First-principles data

Compound, Space group, System, Functional, Result, experimental value
Gd₂RbH₂S₂, R3̄m, -, r2SCAN, crystallographic density Dx 5.25 g cm⁻³; energy relative to competing phases 35 meV per atom; crystal binding energy relative to isolated atoms 4.26 eV atom⁻¹; total DOS at the Fermi energy 0.29 per eV per atom, -
CsTa16C8P4Se8, P-6m2, "(0001) surface, slab: large", r2SCAN, Ead of O using r²SCAN 2.43 eV, -
Ca₂BN₂H, Pnma, -, r2SCAN, bulk modulus B0 75 GPa, -
CaHg2Cd2O4(OH)Cl, P63mc, -, HSE06+D3, computed direct gap Eg^dir 2.36 eV; bandgap calculated with spin–orbit coupling (SOC) 2.37 eV; crystallographic density Dx 6.72 g cm⁻³; energy relative to competing phases 23 meV per atom, -
(CO2)(TeF6), P2/m, -, r2SCAN+rVV10, self-trapping energy of the electron polaron 0.97 eV; depth of the electron polaron state below the conduction band minimum 2.28 eV, -
Al₁₂Mg, R3̄, -, r2SCAN, shear modulus G 42 GPa; elastic modulus 108 GPa, -
L10 HgPt, -, -, r2SCAN, volume 17.6 Å³ per atom, volume = 16.88 Å³/atom (diffraction)
PtTa₇B₈, Pmmn, -, r2SCAN, "surface energy of the most stable facet and termination 2.32 J/m²; Φ (lowest-energy face, lowest-energy termination) 5.45 eV; exposed Pt fraction on the most stable surface (top view) 78 %", -
gamma-tellurium dioxide, -, (110) facet, r2SCAN, E_surf 0.35 J/m², -
ferroelectric lithium niobate, -, -, r2SCAN, crystallographic density Dx 4.64 g cm⁻³; energy relative to competing phases -27 meV per atom; crystal binding energy relative to isolated atoms 6.10 eV atom⁻¹, "density = 4.7 g/cm³ (single crystal, Li-deficient)"
Ag₃₅Sr, P6̄m2, (0001) facet, r2SCAN, E_surf 0.76 J/m², -
V₂ThLa₂N₆, I4/mmm, -, PBEsol, crystallographic density Dx 7.93 g cm⁻³; energy relative to competing phases -41 meV per atom; total DOS at the Fermi energy 0.37 per eV per atom, -
GaMgIO₆, P321, -, r2SCAN, crystallographic density Dx 5.46 g cm⁻³; energy relative to competing phases -35 meV per atom; crystal binding energy relative to isolated atoms 4.00 eV atom⁻¹, -
Sc₃SbS₆, P3̄, -, r2SCAN+rVV10, E_form -1.67 eV atom⁻¹, -
Ag2WO4, Pnnm, neutral O vacancy, r2SCAN, change in net spin moment caused by a single vacancy 0.00 μB, -
InIr2O6, Cmmm, (010) surface, r2SCAN, workfunction 6.15 eV, -
cadmium silicon phosphide (CdSiP₂), I4̄2d, -, r2SCAN, high-frequency dielectric constant ε∞ (r2SCAN) 9.61, -
LaSiO₃, P2₁/c, -, r2SCAN, crystallographic density Dx 4.03 g cm⁻³; energy relative to competing phases 202 meV per atom; crystal binding energy relative to isolated atoms 6.58 eV atom⁻¹, -
PdRb₂GeO₄, P4₂/n, (101) facet, r2SCAN, E_surf 0.51 J/m², -
lithium boron nitride (Li₃BN₂), P2₁/c, neutral vacancy on the B sublattice, r2SCAN, change in net spin moment caused by a single vacancy 1 μB, -
ζ-Nb₄C₃, -, spin polarisation off, r2SCAN, E_form -0.65 eV atom⁻¹, -
AsSeS, C2, -, DD-r2SCANH with spin-orbit coupling, computed band-gap energy 2.29 eV, -
gallium vanadate (GaVO₄), P1̄, -, r2SCAN+U, bulk modulus B0 104 GPa, -
Al14As3P11, P3, -, r2SCAN+rVV10, magnetic moment per atom 0.00 μB per atom, -
LiAs₅O₁₂, Pm, -, HSE06, computed band-gap energy 4.39 eV, -
Pd₇Se₂, P2₁/c, -, r2SCAN, volume 15.8 Å³ per atom, volume = 15.46 Å³/atom (diffraction)
antiferroelectric orthorhombic lead hafnate, -, -, r2SCAN+rVV10, crystallographic density Dx 10.34 g cm⁻³; energy relative to competing phases 10 meV per atom; crystal binding energy relative to isolated atoms 6.48 eV atom⁻¹, -
TaFeCa₂O₆, P2₁/c, -, r2SCAN+U, magnetic moment per atom 0.00 μB per atom, -
IrGa, C2/m, (31-1) surface, r2SCAN, E_surf 1.52 J/m², -
ThZrBi, C2/m, -, r2SCAN+rVV10, magnetic moment per atom 0.00 μB per atom, -
Ga₂PtNa, Pnma, (111) facet, r2SCAN+rVV10, workfunction 3.68 eV, -
Sb4Te2Se, R-3m, -, r2SCAN+rVV10, shear modulus G 21 GPa; elastic modulus 51 GPa, -